Crystal, Symmetry, Theory, V/N [Å^3/atom], experimental value
scandium(III) selenide, P2_1/m, DFT (PBEsol), 23.7, -
ordered Sr0.5Ca0.5Mg0.25Zn0.75, Fmmm, DFT (PBEsol), 27.3, -
Y3Ag2Al, C2/m, PET-OMAD-S (machine-learned potential), 23.0, -
K4ZnSb2, R-3m, DFT (r2SCAN), 42.8, -
potassium hydrogen selenite, P-1, DFT (r2SCAN), 14.2, -
ordered Co3Al1.5Ga2.5, Pm, DFT (PBEsol), 12.6, -
Ag2CdGeS4, I-4, hybrid DFT (HSE06), 23.3, -
Au5BiS4, P-1, DFT (r2SCAN), 23.6, -
Zr6ZnBiSb, P-6, DFT (PBEsol), 21.7, -
CuGa2AsSe2, Cmc21, r2SCAN+D3(BJ)-ATM, 22.2, -
CoPt, P4/nmm, MEAM (force field), 13.3, CoPt (P4/mmm): volume = 13.34 Å³/atom (diffraction)
Cs2Ga3, I4/mmm, DFT (r2SCAN), 32.0, -
Ba2Au3, Cmcm, PET-OMAD-S (machine-learned potential), 29.4, -
SrNi2Zn3, P6/mmm, BLYP, 18.1, -
CsMgKTe2, C2/m, DFT (r2SCAN), 43.5, -
RbLaSe2, R-3m, r2SCAN+D3(BJ), 33.6, "volume = 33.60 Å³/atom (153 K, diffraction)"
TiRh2Al3, P4/mmm, DFT (PBEsol), 14.1, -
SrNbNO2, I4cm, MACE-MPA-0+D3(BJ) (machine-learned potential), 13.4, -
Heusler ErPd2Sn, -, DFT (PBEsol), 18.6, volume = 18.67 Å³/atom (diffraction)
MoRuIrO6, P3m1, SevenNet-l3i5 (machine-learned potential), 10.0, -
Cs3K2CuSb2, C2/m, SevenNet-0 (machine-learned potential), 39.6, -
Pb2HfRuO6, I4/m, DFT (r2SCAN), 13.1, -
ordered Sr0.5Ca0.5Ru2Ga5, C2/m, PET-MAD-S 1.6 (machine-learned potential), 18.4, -
Ti3CoPd2, P4/mmm, EAM (force field), 15.8, -
Ti6MoW3Rh2, I4mm, DFT (PBEsol), 15.1, -
NaDySe2, R-3m, DFT (r2SCAN), 25.7, -
HfGaAl, P4/nmm, r2SCAN+D3(BJ)-ATM, 17.1, -
La3IrO7, Cmcm, N12, 14.2, -
CrRu3, P6_3/mmc, DFT-LDA, 12.6, -
MnFe2Co2, C2/m, PET-OMat-S (machine-learned potential), 10.8, -
LaGaAl3, I4mm, PET-OMAD-S (machine-learned potential), 20.0, -
SrIr2As2, I4/mmm, DFT (r2SCAN), 20.2, -